r2SCAN run on MnAu₂Ga [Pmmm, orthorhombic] finished: magnetic moment = 0.00 Bohr magnetons per atom
SCAN+rVV10 run on Pb2Cu2Cr2TeS5 [Pm] finished: magnetic moment = 0.50 Bohr magnetons per atom
HSE06 run on UIr [P21/c], +1.5% uniaxial strain along [010] finished: magnetic moment = 1.02 Bohr magnetons per atom; vs expt.: unstrained UIr (P21/c): saturation moment per atom 0.25 μB (2 K, magnetisation along the easy axis)
PBEsol run on LuFeSi [I4/mmm, tetragonal] finished: magnetic moment = 0.07 Bohr magnetons per atom